Simulation summary

Formula; Symmetry; System; experiment; Functional; Remark; Result
Sm3SbO7; Cmcm, orthorhombic; -; -; DFT (r2SCAN); 4f moments left out; total magnetic moment per atom 0.00 Bohr magnetons per atom
Y4GeS4; C2/m, monoclinic; -; -; DFT (r2SCAN); -; "modulus of rigidity (G) 38 GPa; elastic modulus (E) 95 GPa"
Ta2NiOs2Rh(012) surface; Pmma, orthorhombic; spin polarisation off; -; DFT-PBEsol; -; surface energy per unit area 2.98 J/m^2
TcSb; P213, cubic; -; -; DFT (r2SCAN); -; "modulus of rigidity (G) 39 GPa; elastic modulus (E) 106 GPa"
MgZrTa2N4; P-3m1, trigonal; -; -; DFT (r2SCAN); -; V/N 10.8 Å^3/atom
MoTeO6; P2/c, monoclinic; -; -; r2SCAN+U; -; energy to create one oxygen vacancy on a crystal facet 2.15 eV
KSc2Os; P4/nmm, tetragonal; -; -; DFT (r2SCAN); -; computed band gap 0.00 eV
Be13C5N2; P4/mmm, tetragonal; -; -; DFT (r2SCAN); -; total magnetic moment per atom 0.00 Bohr magnetons per atom
In2Ga8As9P; P1, triclinic; interstitial H; -; the study of a defect (r2SCAN+rVV10, against HSE06's band edges); -; formation energy of the defect with the Fermi level at mid-gap, under growth conditions that favour it 2.09 eV
Ba2Pt3Ag6Cd8; R-3m; (21-31) surface; -; DFT (r2SCAN); -; surface energy per unit area 0.81 J/m^2
K8Sr8Sn8HCl39; P1, triclinic; -; -; r2SCAN+rVV10; -; "volumetric mass density 3.28 g/cc; decomposition energy (negative if stable) 20 meV atom⁻¹; cohesion energy 3.73 eV per atom"
CuAgAu2(102) surface; P4/mmm, tetragonal; -; -; BEEF-vdW, on RPBE's structures; -; "O adsorption energy (BEEF-vdW) 1.40 eV; OH adsorption energy (BEEF-vdW) 0.34 eV; BEEF-vdW adsorption energy difference E_ads(O) − E_ads(OH) 1.07 eV"
ordered AlSb0.5As0.5; I-42d, tetragonal; -; -; r2SCAN+rVV10; -; "modulus of rigidity (G) 38 GPa; elastic modulus (E) 95 GPa"
Hf3SiO8; I-42m, tetragonal; -; -; r2SCAN+rVV10; -; "volumetric mass density 9.13 g/cc; decomposition energy (negative if stable) 49 meV atom⁻¹; cohesion energy 7.61 eV per atom"
full-Heusler Co2FeGe; -; double counting: fixed, kelvin: 600; -; r2SCAN+DMFT at 600 K with a fixed double counting; -; percentage of magnetic-ion-derived states at the poorer edge of the DMFT gap Eg, reported as 0 if Eg is zero or set by a wide band 0.00 %
MoO3; I-42d, tetragonal; -; MoO3 (orthorhombic alpha-MoO3, Pnma): band gap = 3.2 eV; DD-r2SCANH with spin-orbit coupling; -; computed band gap 4.06 eV